At the DFT (LDA) level, Ge2Ga2O5 (space group P-3m1, no. 164) shows a direction-averaged hole mass m_h (harmonic mean) of 1.032 m_e.

At the DFT (PBE) level, ZnGeTi2O6 (space group R3, no. 146) (-2% biaxial strain in the (0001) plane) shows a cell volume per atom of 11 Å³/atom.

According to DFT (PBE), alpha-quartz GeO2 (space group P3_221, no. 154) has a cell volume per atom of 14 Å³/atom. When it is measured, the volume is 13.54 Å³/atom (298 K, diffraction).

According to MACE-MPA-0 (machine-learned potential), MgZnO2 (space group P3m1, no. 156) has a cell volume per atom of 12 Å³/atom.

According to HSE06@PBE, a free-standing 2D crystal of InSb3Se6 has a computed electronic band gap of 1.0 eV.

According to DFT (PBEsol), GeSi5 (space group P3m1) (at 3 GPa) has a unit-cell edge length a of 3.834 angstrom, a lattice constant c of 9.388 angstrom, a theoretical density of 2.960 g/cm3 and an average distance from each atom to its closest neighbor of 2.337 angstrom.

According to DFT (LDA), tetragonal Cu2CdGeSe4 (-1.2% biaxial strain in the (001) plane) has a cell volume per atom of 22 Å³/atom.

According to DFT (LDA), Cd4TeS3 (space group P-43m, no. 215) (+0.8% uniaxial strain along [111]) has an electron effective mass of 0.07 m_e.

At the DFT (PBE) level, Co3PtSi4 (space group R3, no. 146) shows a mean density of states in a window of roughly ±0.2 eV centred on E_F of 0.431 states/eV per atom.

According to hybrid DFT (HSE06), BaAl2HfO6 (space group R32, no. 155) has a computed electronic band gap of 4.7 eV.

According to DFT (PBEsol), zinc blende AlAs (space group F-43m, no. 216) (+4.5% shear strain between [110] and [001]) has an average distance from each atom to its closest neighbor of 2.441 angstrom, a shortest center-to-vertex distance in the As coordination polyhedron of 2.441 angstrom and a maximum first-shell As–neighbour separation r_max of 2.482 angstrom.

According to hybrid DFT (HSE06), a free-standing 2D crystal of Sn2SSe has an ionization potential of 4.7 eV.

At the DFT (PBEsol) level, InBSb2 (space group P-4m2, no. 115) shows a mean density of states in a window of roughly ±0.2 eV centred on E_F of 0.145 states/eV per atom.

According to DFT (r2SCAN), Ta3AlC2 (space group P6_3/mmc, no. 194) (-2.25% uniaxial strain along [0001]) has a mean lateral strain ε_lat of 0.559 %.

According to DFT (PBEsol), Ta2O5 (space group Pmm2, no. 25) (+0.5% uniaxial strain along [001]) has a direction-averaged hole mass m_h (harmonic mean) of 1.868 m_e, a strain-induced change in total energy of 0.290 meV per atom and a uniaxial tensile stress (negative in compression) of 1.603 GPa.

At the DFT (PBEsol) level, hexagonal WC (space group P-6m2) (+3.6% shear strain between [1-100] and [11-20]) (remark: without LO-TO splitting) shows a highest Γ-point phonon frequency of 628 1/cm.

According to DFT (LDA), Ge-I has a bulk modulus B of 71 GPa. As measured, it has a bulk modulus of 75 GPa (4-coordinated).

According to PET-OMat-S (machine-learned potential), Pb4S3Se (space group R-3m) (-3% biaxial strain in the (0001) plane) has a cell volume per atom of 27 Å³/atom.

According to PET-MAD-S 1.6+D3(BJ) (machine-learned potential), SnGe3O8 (space group Cmmm, no. 65) has a cell volume per atom of 10 Å³/atom.

At the DFT (r2SCAN) level, CuZnO2 (space group P3m1, no. 156) shows a lowest optical-branch frequency at the BZ center (negative for an imaginary mode) of 79.17 1/cm.

According to DFT (PBE), MgZn2O3 (space group C2/m, no. 12) (+1.6% uniaxial strain along [100]) has an electron effective mass of 0.24 m_e.

According to DFT (PBE), Ni3Cu3Al2 (space group P-4m2, no. 115) (-1% biaxial strain in the (110) plane) has a mean density of states in a window of roughly ±0.2 eV centred on E_F of 0.337 states/eV per atom.

According to DFT (r2SCAN), PtZnAl4 (space group I422, no. 97) has a computed electronic band gap of 0.0 eV.

According to PET-OMat-S (machine-learned potential), InAlN2 (space group R-3m, no. 166) (remark: without LO-TO splitting) has a highest Γ-point phonon frequency of 584 1/cm.

According to PBE+D3(BJ), WMoS2Se2 (space group P-6m2, no. 187) (-4.5% biaxial strain in the (0001) plane, other dimensions held) has a strain-induced change in total energy of 69.45 meV per atom and an average of the two in-plane principal stresses (tension taken as positive) of -14.52 GPa.

At the SevenNet-0 (machine-learned potential) level, GaAl2AsSb2 (space group P3m1) (remark: without LO-TO splitting) shows a highest Γ-point phonon frequency of 315 1/cm.

At the DFT (PBEsol) level, wurtzite MgO (space group P6_3mc, no. 186) (on the lattice of ZnO) shows a second-order elastic constant C33 of 175.4 GPa, a second-order elastic constant C44 of 48.91 GPa, a ν_VRH of 0.326, a longitudinal sound speed in the polycrystalline material of 8.198 km/s, a transverse sound velocity v_t of the polycrystalline aggregate of 4.168 km/s and a θ_D^el of 609.8 K. In the lab, MgO (phase not stated) shows a Poisson's ratio of 0.18 (zero pressure). In the lab, unstrained MgO (Fm-3m) shows a transverse speed of sound of 5.9974 km/s and a Debye temperature of 950 K (from elastic constants, approximate value). In the lab, unstrained MgO (rock salt, Fm-3m) shows a longitudinal speed of sound of 9.7 km/s (polycrystal).

According to PET-OMat-S (machine-learned potential), osbornite (TiN) (at 9 GPa) has a cell volume per atom of 9 Å³/atom. In the lab, TiN (Fm-3m) at ambient pressure shows a volume of 9.49 Å³/atom (diffraction).

According to PET-MAD-S 1.6 (machine-learned potential), Pb3CdSe4 (space group C2/m, no. 12) has a cell volume per atom of 28 Å³/atom.

According to hybrid DFT (HSE06), BiSbTe (space group P3m1, no. 156) (+4.5% uniaxial strain along [1-100]) has a computed electronic band gap of 0.0 eV.

At the PBE+U level, GdAuCu4Zn (space group Pnma) shows a unit-cell edge length a of 8.269 angstrom, a unit cell dimension b of 5.074 angstrom and a lattice constant c of 10.46 angstrom.

At the PBE+D3(BJ) level, Pt4S5Se3 (space group Pm, no. 6) shows a mean density of states in a window of roughly ±0.4 eV centred on E_F of 0.173 states/eV per atom.